Computed values

With rev-vdW-DF2, we obtain for D022 Ni3V a spin contribution to the V magnetic moment of 0.00 Bohr magnetons and a spin contribution to the Ni magnetic moment of 0.00 Bohr magnetons.

With r2SCAN, we obtain for AlS8V4 (#216) a spin contribution to the V magnetic moment of 1.15 Bohr magnetons.

With vdW-DF3-opt2, we obtain for V4O7 (P-1) a spin contribution to the V magnetic moment of 1.24 Bohr magnetons.

Calculations on rock-salt vanadium monoxide with SCAN yield a spin contribution to the V magnetic moment of 2.07 Bohr magnetons.

With r2SCAN+D3, we obtain for A15 V3Si (Pm-3n) a spin contribution to the V magnetic moment of 0.18 Bohr magnetons.

Calculations on C15 ZrV2 (Fd-3m) with HSE06+D3 yield a spin contribution to the V magnetic moment of 1.66 Bohr magnetons.

Calculations on A15 SnV3 (#223) with HSE06+D3 yield a spin contribution to the V magnetic moment of 1.84 Bohr magnetons.

With HSE06+D3, we obtain for Heusler Ni2SnV (#225) a spin contribution to the V magnetic moment of 1.98 Bohr magnetons.

Calculations on Magnéli phase O9V5 with SCAN yield a spin contribution to the V magnetic moment of 1.33 Bohr magnetons.

With HSE06, we obtain for lacunar spinel GaS8V4 (#216) a spin contribution to the V magnetic moment of 1.66 Bohr magnetons. Experiment gives GaS8V4 (R3m) an ordered moment of 0.3 μB (for V, the larger of two sites' moments, at 1.5 K, by neutron diffraction, on a powder).

Calculations on O18Pb2Se5V3 (#62) with BLYP (remark: it relaxed far from the starting structure) yield a spin contribution to the V magnetic moment of 0.67 Bohr magnetons.

Calculations on Cr3Si-type GeV3 with vdW-DF3-opt2 yield a spin contribution to the V magnetic moment of 0.00 Bohr magnetons.

Calculations on VCl3 (vanadium(III) chloride) (#148) with vdW-DF-cx yield a spin contribution to the V magnetic moment of 1.69 Bohr magnetons.

With optB86b-vdW, we obtain for Ru2SiV (#225) a spin contribution to the V magnetic moment of 0.79 Bohr magnetons.

With revTPSS, we obtain for C15 HfV2 (Fd-3m) a spin contribution to the V magnetic moment of 0.00 Bohr magnetons.

Calculations on A15 vanadium-gallium with PBEsol yield a spin contribution to the V magnetic moment of 0.07 Bohr magnetons.

With vdW-DF-cx, we obtain for D022 vanadium trialuminide a spin contribution to the V magnetic moment of 0.00 Bohr magnetons.

With r2SCAN with its own U and V, we obtain for calcite-type vanadium borate (cell and ions relaxed in r2SCAN+U) a spin contribution to the V magnetic moment of 1.62 Bohr magnetons.

With rVV10, we obtain for V6O13 (hexavanadium tridecaoxide) (#12) a spin contribution to the V magnetic moment of 0.72 Bohr magnetons and a spin contribution to the O magnetic moment of 0.10 Bohr magnetons.

With vdW-DF-cx, we obtain for V5Si3 (pentavanadium trisilicide) (#140) a spin contribution to the V magnetic moment of 0.00 Bohr magnetons.

Calculations on O18Se5Sr2V3 (#62) with r2SCANh yield a spin contribution to the V magnetic moment of 0.71 Bohr magnetons.

With RPBE, we obtain for Rh2SnV (#139) a spin contribution to the V magnetic moment of 1.32 Bohr magnetons.

With rVV10, we obtain for NaVSi2O6 (C2/c) a spin contribution to the V magnetic moment of 1.44 Bohr magnetons.

Calculations on Ge3V5 (#140) with BLYP yield a spin contribution to the V magnetic moment of 0.00 Bohr magnetons.

Calculations on 1T-vanadium diselenide with RPBE yield a spin contribution to the V magnetic moment of 0.95 Bohr magnetons.

Calculations on C40 vanadium disilicide (#181) with revTPSS yield a spin contribution to the V magnetic moment of 0.00 Bohr magnetons.

With LDA, we obtain for I5LaO16V (#14) a spin contribution to the V magnetic moment of 0.61 Bohr magnetons.

With r2SCAN+D3, we obtain for VMoO5 (P4/n) (remark: D3 may have made this false) a spin contribution to the V magnetic moment of 0.61 Bohr magnetons. Experiment gives it an ordered moment of 0.41 μB (for V, 2 K, neutron powder diffraction).

With r2SCAN, we obtain for NaO4V2 (#15) a spin contribution to the V magnetic moment of 1.15 Bohr magnetons.

With optB88-vdW, we obtain for V2CAs (P63/mmc) a spin contribution to the V magnetic moment of 0.00 Bohr magnetons.

Calculations on body-centered cubic vanadium with HSE06+D3 yield a spin contribution to the V magnetic moment of 0.53 Bohr magnetons.

Calculations on rock-salt VN (Fm-3m) with r2SCAN-L yield a spin contribution to the V magnetic moment of 0.91 Bohr magnetons.